Computed values

DFT-r2SCAN gives Co3PtN (space group Pm-3m) (+2% biaxial strain in the (001) plane) a mean density of states in a window of roughly ±0.2 eV centred on EF of 0.748 states/eV per atom, a near-EF spin polarization of -78.55 %, a largest atomic spin magnetic moment of 1.810 μ_B, an elastic strain energy of 10.59 meV/atom and a half-trace of the in-plane stress tensor (compression negative) of 7.447 GPa.

DFT-r2SCAN gives Y₃Rh₂In (space group #123) an atomic volume of 22.2 Å³/atom.

DFT-r2SCAN gives Cs2TiCl6 (space group P-3m1) a lowest ω_opt(Γ) (< 0 if imaginary) of 44.00 1/cm, an average high-frequency dielectric constant of 3.173, a long-wavelength index of refraction (isotropic average) of 1.781 and a birefringence (ne − no) of -0.017.

r2SCAN+D3(BJ) predicts that K₃RbBeSb₂ (space group #160) (remark: doubtful) has a mh* (harmonic average over directions) of 1.987 m0.

DFT (LDA) predicts that LiSr₄B₃N₆ (space group #229) has a calculated lowest direct bandgap of 3.109 eV.

PET-MAD-S 1.6 (machine-learned potential) gives ordered Ba₀.₇₅Sr₀.₂₅Cl₂ (space group #221) a shear modulus (VRH average) of 13.09 GPa, an isotropic Young's modulus in the Voigt–Reuss–Hill (VRH) scheme of 34.75 GPa, a Γ-point frequency of the computational cell's topmost phonon branch of 198.3 1/cm, a SrCl₂–BaCl₂ mixing energy (Fm3̄m endmembers as reference) of 4.342 meV/atom, a ν (Hill average) of 0.327 and a polycrystalline longitudinal sound velocity of 3.867 km s⁻¹.

PET-MAD-S 1.6 (machine-learned potential) predicts that YSc2InN4 (space group P-42m) has an atomic volume of 15.7 Å³/atom.

DFT-r2SCAN predicts that L21 TiFe₂Sn has an atomic volume of 13.4 Å³/atom. Measurements on it find a volume of 14.01 Å³/atom (diffraction).

DD-r2SCANH gives La₅LiS₈ (space group #82) a calculated electronic band gap of 3.11 eV.

HISS+SOC predicts that BaMg₂AgAl (space group #107) has an atomic volume of 27.4 Å³/atom.

DFT-PBEsol predicts that Mg4ZnS3Se2 (space group R3m) has an atomic volume of 23.2 Å³/atom.

DFT (LDA) gives MnAl (manganese aluminum) (space group #221) (+0.8% (110) biaxial strain) (remark: without LO-TO splitting) a highest phonon wavenumber at q = 0 (without LO–TO splitting) of 356 1/cm.

DFT-HSE06 predicts that NaAlPH (space group #186) has a calculated electronic band gap of 3.17 eV.

PET-OMAD-S (machine-learned potential) predicts that PdAl (space group #166) has a shear modulus (VRH average) of 53.38 GPa, an isotropic Young's modulus in the Voigt–Reuss–Hill (VRH) scheme of 143.5 GPa, a C11 of 190.7 GPa, a C12 of 134.9 GPa, a C44 of 82.27 GPa and a ν (Hill average) of 0.344.

TASK predicts that CaFeOS (space group P21) has a net magnetization of 0.00 μB per atom.

PET-OMat-S (machine-learned potential) predicts that In₂TiO₅ (indium titanate) (space group #63) has an atomic volume of 13.8 Å³/atom.